Simulation summary

Crystal  Space group  Case  Theory  Remark  Result  experimental value
ScAl2N3  I-4m2  at 5 GPa  PBEsol  -  volume 11.4 Å³ per atom  -
wurtzite ZnS  P63mc  +2% biaxial strain in the (10-10) plane  PET-OMAD-S (machine-learned potential)  -  energy relative to the unstrained cell 6.482 meV/atom; mean in-plane stress, positive in tension 2.655 GPa  -
intermetallic Hf2ZrNi  P4/mmm  -  SevenNet-0 (machine-learned potential)  -  shear modulus (Hill average) 4.97 GPa; Young's modulus (Hill average) 14.66 GPa; elastic constant C11 116.5 GPa; elastic constant C12 91.67 GPa; elastic constant C13 95.61 GPa; elastic constant C33 129.4 GPa  -
barium lanthanum ruthenium oxide (Ba2LaRuO6)  P-1  P = 8 GPa  PET-OMat-S (machine-learned potential)  not the ground state  volume 15.1 Å³ per atom  Ba2LaRuO6 (P-1) at ambient pressure: volume = 15.59 Å³/atom (diffraction)
intermetallic Y2ZnIn  Fm-3m  -  PBEsol  -  density of states within about 0.2 eV of the Fermi level 0.735 states/eV per atom; mean Fermi velocity 3.113 10⁵ m/s  -
intermetallic CaMn2Sn2  I4/mmm  with the lattice vectors of BaMn2Sn2  PBEsol  without LO-TO splitting  top optical phonon 199 cm⁻¹  -
barium lanthanum zirconium oxide (Ba2LaZrO6)  C2/m  P = 8 GPa  HSE06  -  density of states within about 0.2 eV of the Fermi level 0.709 states/eV per atom  -
AuInTe2  I-42d  -  N12  -  energy of formation -0.18 eV per atom  -
Ta2NbV3Mn6  Cmmm  +1% biaxial strain in the (010) plane  PBEsol  -  density of states within about 0.4 eV of the Fermi level 0.516 states/eV per atom; energy relative to the unstrained cell 2.966 meV/atom; mean in-plane stress, positive in tension 3.692 GPa  -
francium bismuth bromide (FrBiBr6)  R-3  -  rVV10  -  energy of formation -0.99 eV per atom  -
chalcopyrite GaCuSe2  -  +0.5% (100) biaxial strain  PBEsol  -  volume 21.6 Å³ per atom  unstrained GaCuSe2 (I-42d): volume = 21.76 Å³/atom (293 K, diffraction)
Nb6MoW3  Amm2  -  r2SCAN  -  mean distance from W to its 8 nearest neighbours 2.791 Å  -
YLuPSbO8  I-4m2  -  HISS  -  calculated smallest direct gap 5.816 eV  -
ordered PbGe0.5Si0.5O4  C2/m  -  SevenNet-0+D3(BJ) (machine-learned potential)  -  lowest optical phonon at the zone centre (negative if imaginary) 49.59 cm⁻¹  -
Y3Sc2Ga2N7  R-3m  -  r2SCAN+D3(BJ)-ATM  -  mean electron mass 0.37 electron masses  -
ordered Al0.5Ga0.5Se  Cm  with the lattice vectors of AlGaTe2  HSE06+D3(BJ)  -  calculated band gap 1.82 eV  -
intermetallic MgVFe4  F-43m  with the lattice vectors of MgTiFe4  LDA  doubtful  net moment 0.96 μB per atom  -
intermetallic V6RuMo  Amm2  -  PBEsol  -  resistivity at 300 K 15.4 μΩ cm  -
intermetallic MgCuLa  P-62m  -  optB86b-vdW  -  density of states within about 0.2 eV of the Fermi level 0.859 states/eV per atom  -
tantalum vanadium carbide (Ta3VC2)  Pm  -  HSE06  -  calculated band gap 0.00 eV  -
Ga2BN2Sb  Cm  -  HSE06  -  calculated band gap 0.00 eV  -
vanadium tungsten boride (V2WB6)  R-3m  -  PET-OMat-S (machine-learned potential)  -  shear modulus (Hill average) 199.3 GPa; Young's modulus (Hill average) 478.8 GPa; elastic constant C11 611.9 GPa; elastic constant C12 96.01 GPa; elastic constant C13 157.7 GPa; elastic constant C33 387.0 GPa  -
Si5C3Ge2  I-4m2  +1.6% (001) biaxial strain, out-of-plane dimension fixed  r2SCAN  doubtful  energy relative to the unstrained cell 6.550 meV/atom  -
ordered PtSi0.25Ge0.75  R3m  with the lattice vectors of Sn4SiGe3  PBEsol  doubtful: a control may not isolate what it is meant to, or may not be quite as described  lowest optical phonon at the zone centre (negative if imaginary) 25.03 cm⁻¹  -